Compound; Symmetry; System; Functional; Result; lab value
tetragonal LaOCl; P4/nmm; +1.5% biaxial strain in the (100) plane; DFT (PBE); static dielectric constant ε_0 19.2; LaOCl (P4/nmm): static permittivity 10.8 (nanostructure, along c)
zincblende AsIn; -; +2% strain applied along the [001] axis; PBE+D3; "ΔE vs. the undeformed cell 1.160 meV per atom; uniaxial normal stress (compression negative) 0.910 GPa"; -
trigonal Pb3Se2Te; P-3m1, trigonal; (0001) plane strained biaxially by +1.5%; MACE-MPA-0 (machine-learned potential); frequency of the lowest Γ-point optical mode (negative values denote imaginary frequencies) 20.39 cm⁻¹; -
hexagonal Ag5Co3Ru2; P-6m2, hexagonal; -; SevenNet-0 (machine-learned potential); "C44 20.94 GPa; Poisson's ratio (Voigt–Reuss–Hill average) 0.371; v_L (polycrystal) 4.266 km/s; speed of sound (shear waves, polycrystal) 1.929 km/s; elastic-constant Debye temperature T_D 261.6 K"; -
rhombohedral ordered In1.5Al0.5O3; R3, rhombohedral; (0001) plane strained biaxially by -1.6%; SevenNet-l3i5 (machine-learned potential); "ΔE vs. the undeformed cell 6.883 meV per atom; mean in-plane stress (negative in compression) -5.844 GPa"; -
monoclinic ordered Si0.5Ge0.25Sn0.25; Pm, monoclinic; -; WC; calculated VBM–CBM gap 0.00 eV; -
hexagonal GaN; P63/mmc, hexagonal; -; DFT (PBE); average volume per atom 10.0 Å^3/atom; GaN (P63mc): volume 11.52 Å³/atom (diffraction)
WC-type HfS; P-6m2; -; revPBE; average volume per atom 17.5 Å^3/atom; -